Computed values

Pd$_5$LaP (space group No. 123) by r2SCAN+SOC -> volume 17 Å³/atom
barium trisulfide (space group No. 41), +1.2% uniaxial strain along [010] by LDA -> volume 26 Å³/atom; vs observed: unstrained BaS3 (P21212): volume 24.16 Å³/atom (diffraction)
half-Heusler PdTiGe, +1.5% biaxial strain in the (110) plane by vdW-DF-C09 -> volume 17 Å³/atom; vs observed: unstrained PdTiGe (P-62m): volume 15.52 Å³/atom (293 K, diffraction)
Te$_4$Sb$_3$AsI$_4$ (space group No. 8) by SevenNet-l3i5+D3(BJ) (machine-learned potential) -> volume 35 Å³/atom
gamma-iron disilicide, +2.4% biaxial strain in the (001) plane by r²SCAN -> volume 13 Å³/atom; vs observed: unstrained FeSi2 (P4/mmm): volume 12.88 Å³/atom (diffraction)
In3NAs2 (space group P3m1) by HSE -> volume 24 Å³/atom
GeSi$_3$ (space group No. 10) by GGA-PBEsol -> volume 21 Å³/atom
In$_2$Zn$_3$O$_6$ (space group No. 160) by GGA-PBEsol -> volume 13 Å³/atom
CuLuBaSe$_3$ (space group No. 63) by r²SCAN -> volume 25 Å³/atom
CuZnCaGe$_2$ (space group No. 119) by LAK -> volume 19 Å³/atom
zincblende boron phosphide (space group No. 216) by r²SCAN -> volume 12 Å³/atom; vs observed: volume 11.68 Å³/atom (diffraction)
hexagonal diamond Sn (space group P63/mmc) by WC -> volume 35 Å³/atom; vs observed: Sn (I41/amd): volume 27.05 Å³/atom (diffraction)
AlIn$_3$As$_3$Sb (space group No. 6) by HSE -> volume 29 Å³/atom
zinc sulphide (space group No. 156), +1% biaxial strain in the (11-20) plane by r2SCAN+rVV10 -> volume 20 Å³/atom; vs observed: unstrained ZnS (P63mc): volume 19.81 Å³/atom (diffraction)
CuAl2-type Ta2Ni (space group I4/mcm), -1% biaxial strain in the (100) plane by r²SCAN -> volume 15 Å³/atom; vs observed: unstrained Ta2Ni (I4/mcm): volume 15.55 Å³/atom (diffraction)
zinc telluride (space group No. 216) by BLYP -> volume 32 Å³/atom; vs observed: volume 28.22 Å³/atom (diffraction)
Ag$_5$Ba (space group No. 216) by r²SCAN -> volume 22 Å³/atom; vs observed: Ag5Ba (P6/mmm): volume 21.94 Å³/atom (diffraction)
Ga$_4$P$_3$Bi (space group No. 215) by MACE-MPA-0 (machine-learned potential) -> volume 24 Å³/atom
PbTaTi$_2$ (space group No. 123) by PET-OMAD-S (machine-learned potential) -> volume 18 Å³/atom
GeSiC (space group No. 44), +1.5% uniaxial strain along [100] by HSE -> volume 14 Å³/atom
GaIn$_5$Rh$_4$Ru$_2$ (space group No. 107), +1% uniaxial strain along [110] by r2SCAN+rVV10 -> volume 16 Å³/atom
eitelite MgNa$_2$C$_2$O$_6$ by r²SCAN -> volume 10 Å³/atom; vs observed: volume 10.54 Å³/atom (diffraction)
InGaSSe (space group No. 160) by GGA-PBEsol -> volume 21 Å³/atom
GaSrSi (space group No. 187) by r²SCAN -> volume 24 Å³/atom
SnCuLiMgS$_4$ (space group No. 82) by SevenNet-l3i5 (machine-learned potential) -> volume 22 Å³/atom
Zn$_3$BeSeTe$_3$ (space group No. 25) by r²SCAN -> volume 25 Å³/atom
In$_3$ZrHf$_2$Mg$_6$ (space group No. 12), at 2 GPa by r2SCAN+rVV10 -> volume 20 Å³/atom
Hg$_2$Cd$_2$SeS$_2$Te (space group No. 6), +1% uniaxial strain along [010] by Stillinger-Weber (force field) -> volume 28 Å³/atom
silica (space group No. 5), +1.5% uniaxial strain along [100] by GGA-PBEsol -> volume 17 Å³/atom; vs observed: unstrained SiO2 (P3121): volume 12.58 Å³/atom (diffraction)
Al$_3$BN$_4$ (space group No. 215) by r2SCAN+D4 -> volume 9 Å³/atom
In$_2$Co (space group No. 140) by optB88-vdW -> volume 19 Å³/atom; vs observed: In2Co (Fddd): volume 18.46 Å³/atom (diffraction)
Al$_3$N$_2$P (space group No. 44), +1.6% biaxial strain in the (001) plane by LDA -> volume 13 Å³/atom